Computed values

According to mTASK, monoclinic ordered K₀.₄Na₀.₆Br (space group C2/m, no. 12) has a computed smallest valence-to-conduction band gap at the same k-point of 8.732 eV.
At the HSE06+D3(BJ) level, triclinic C₅H₇N₁₁O₆ (space group P1̄, no. 2) (at 2 GPa) (remark: doubtful: the cell isn't fully relaxed) shows a computed smallest valence-to-conduction band gap at the same k-point of 3.085 eV and a hole eff. mass (directional harmonic avg.) of 8.386 m_0.
At the r2SCANh level, monoclinic Cu₂SiS₃ (space group Cc, no. 9) (on the lattice of Cu2SiSe3) shows a computed smallest valence-to-conduction band gap at the same k-point of 2.304 eV.
At the HSE06 level, CsPbInBr5Cl (space group P1) (at 3 GPa) shows a computed smallest valence-to-conduction band gap at the same k-point of 3.603 eV and a hole eff. mass (directional harmonic avg.) of 1.290 m_0.
At the r²SCAN level, rhombohedral ordered Mg₀.₂₅Cd₀.₇₅S₀.₅Se₀.₅ (space group R3m, no. 160) shows a computed smallest valence-to-conduction band gap at the same k-point of 0.875 eV.
According to GW (G₀W₀@PBE), CO2 (space group P42/mnm) has a computed smallest valence-to-conduction band gap at the same k-point of 10.97 eV.
According to HSE06+D3, monoclinic Mo₃S₄Se₂ (space group Cm, no. 8) (at 4 GPa) has a computed smallest valence-to-conduction band gap at the same k-point of 1.631 eV.
Experiment gives Li0.5Ag0.5GaSe2 (alloy, I-42d) a band gap of 2.2 eV. According to HSE06, tetragonal lithium silver gallium selenide (LiAgGa₂Se₄) (space group I4̄, no. 82) has a computed smallest valence-to-conduction band gap at the same k-point of 2.302 eV, a VRH shear modulus G of 19.78 GPa, an E_Hill of 51.86 GPa, an elastic constant C11 of 64.09 GPa, an elastic constant C12 of 34.29 GPa and an elastic constant C13 of 38.67 GPa.
When unstrained MgSiP2 (chalcopyrite, I-42d) is measured, the band gap is 2.03 eV. According to r²SCAN, chalcopyrite MgSiP₂ (-0.5% uniaxial strain along [100]) has a computed smallest valence-to-conduction band gap at the same k-point of 1.642 eV.
According to HSE06@PBE, Cd2HgZnS4 (space group Pm) (-1.5% biaxial strain in the (001) plane) has a computed smallest valence-to-conduction band gap at the same k-point of 1.724 eV.
According to rSCAN, trigonal cesium cadmium cobalt hydride (CsCdCoH₆) (space group P312, no. 149) has a computed smallest valence-to-conduction band gap at the same k-point of 2.241 eV.
At the r2SCAN+D3(BJ) level, C3H4I2O2 (space group P21/c) shows a computed smallest valence-to-conduction band gap at the same k-point of 3.015 eV.